Calculated properties

* orthorhombic La₃N₂Sn (space group Pmmn): DFT-HSE06 calculated bandgap energy 0.00 eV
* rhombohedral Ca₂Hf₇O₁₆ (space group R3̄): an optimally tuned hybrid with spin-orbit coupling calculated bandgap energy 6.81 eV
* trigonal F₆Hg₃O₂Si (space group P3̄m1): HSE06+D3 calculated bandgap energy 3.72 eV
* double perovskite AlCa₂O₆Ta: DFT-r2SCAN calculated bandgap energy 4.76 eV
* trigonal In₂Se₆Zn₃ (space group P3m1): r2SCAN+rVV10 calculated bandgap energy 0.05 eV
* rhombohedral Ag₈IrLa₇O₁₆ (space group R3̄m): B3LYP calculated bandgap energy 2.70 eV
* orthorhombic Ga₂Lu (space group Cmmm): DFT-r2SCAN calculated bandgap energy 0.00 eV
* monoclinic S₄SiSr₂ (space group P2₁/m): DD-RSH-CAM with spin-orbit coupling calculated bandgap energy 4.74 eV [measured: optical gap = 4.35 eV (roughly, the onset of absorption, at an unstated temperature, by diffuse reflectance, on a powder)]
* Bi3SbS6 (space group P21/m): DD-r2SCANH with spin-orbit coupling calculated bandgap energy 1.45 eV
* orthorhombic BeMoOs (space group Ima2): DFT-r2SCAN calculated bandgap energy 0.00 eV
* Y2ScPt (space group Pnma): DFT-r2SCAN calculated bandgap energy 0.00 eV
* pyrochlore F₆Hg₂Ni₂O: DFT-HSE06 calculated bandgap energy 2.14 eV
* AlCNb₂ MAX phase: DFT-PBEsol calculated bandgap energy 0.00 eV [measured: band gap = 0 eV (a metal, no gap)]
* monoclinic InSSb (space group C2/m): DD-RSH-CAM with spin-orbit coupling calculated bandgap energy 1.32 eV
* trigonal NaP₂S₆Sc (space group P3̄1c): DFT-HSE06 calculated bandgap energy 3.61 eV
* ScPd (space group Pm-3m): DFT-PBEsol calculated bandgap energy 0.00 eV [measured: band gap = 0 eV (CsCl type, a metal, no gap)]
* triclinic B₂FeO₄ (space group P1̄): r2SCAN+U calculated bandgap energy 3.29 eV
* tetragonal CdN₂Si (space group I4̄2d): DFT-HSE06 calculated bandgap energy 3.06 eV
* monoclinic N₄ScZr₅ (space group C2/m): DFT-r2SCAN calculated bandgap energy 0.00 eV
* CuGeAsTe (space group Pca21): DFT-HSE06 calculated bandgap energy 0.32 eV
* Na5Hg2 (space group Ibam): DFT-r2SCAN calculated bandgap energy 0.00 eV
* monoclinic Ag₂HgSSnTe₃ (space group Cm): HSE06+D3 calculated bandgap energy 0.61 eV
* Zn2SiTe4 (space group I-42m): r2SCAN+rVV10 calculated bandgap energy 1.55 eV
* CsSrH3 (space group Pm-3m): DFT-HSE06 calculated bandgap energy 3.85 eV
* monoclinic CuPt₂S₄ (space group P2/m): DFT-HSE06 calculated bandgap energy 0.90 eV
* cubic Ir₆O₁₉Sr₄ (space group I23): DFT-r2SCAN calculated bandgap energy 0.00 eV
* monoclinic O₃SeSr (space group P2₁/m): DFT-HSE06 calculated bandgap energy 4.96 eV
* rhombohedral AlGaO₃ (space group R32): DFT-HSE06 calculated bandgap energy 6.09 eV [measured: AlGaO3 (alloy, R-3c): band gap = 6.45 eV (film, XPS energy-loss onset)]
* BaZrTe3 (space group Pnma): DFT-HSE06 calculated bandgap energy 0.32 eV
* SrTi(BO3)2 (space group R-3): DFT-HSE06 calculated bandgap energy 4.88 eV
* cubic AlSb (space group F4̄3m): an optimally tuned hybrid with spin-orbit coupling calculated bandgap energy 1.66 eV [measured: band gap = 1.6 eV]
* Y3GaTe2 (space group Immm): r2SCAN+rVV10 calculated bandgap energy 0.00 eV